According to PBE, Ru3Sr2O10 (C2/m) (non-spin-polarized) has a theoretical band-gap energy of 0.0 eV.
At the HSE06 level, Li2SiAs2 (Ibam) shows a theoretical band-gap energy of 1.0 eV.
According to HSE06, BaLiSb (F-43m) has a theoretical band-gap energy of 2.1 eV.
According to HSEsol, InKTe2 (I-4m2) has a theoretical band-gap energy of 1.3 eV.
According to HSE06, NaBO2 (R-3c) has a theoretical band-gap energy of 5.9 eV.
At the HSEsol level, ZrIBr2 (Amm2) shows a theoretical band-gap energy of 1.0 eV.
According to HSE06, LuSeF (P4/nmm) has a theoretical band-gap energy of 2.0 eV.
At the an optimally tuned hybrid level, BeLiPO4 (I-4) shows a theoretical band-gap energy of 10.8 eV.
According to r2SCAN, MoCr3Co2O8 (R-3m) has a theoretical band-gap energy of 0.7 eV.
At the r2SCAN level, Ba3CaNb2O9 (P-3m1) shows a theoretical band-gap energy of 3.3 eV.
According to PBE, Na2AuBi (Cmcm) has a theoretical band-gap energy of 0.3 eV.
According to HSE06, LiAsSe2 (Cc) has a theoretical band-gap energy of 1.3 eV. As measured, it has a band gap of 1.11 eV (powder).
At the r2SCAN level, Cu3MnO5 (P-1) shows a theoretical band-gap energy of 0.0 eV.
At the r²SCAN+rVV10 level, CrKO2F3 (Pmm2) shows a theoretical band-gap energy of 1.4 eV.
According to r²SCAN+rVV10, CrNa2Cl4 (P21/c) has a theoretical band-gap energy of 1.3 eV.
According to GW (G0W0@HSE06), Rb3SeS2 (P31m) (start: HSE06) has a theoretical band-gap energy of 3.8 eV.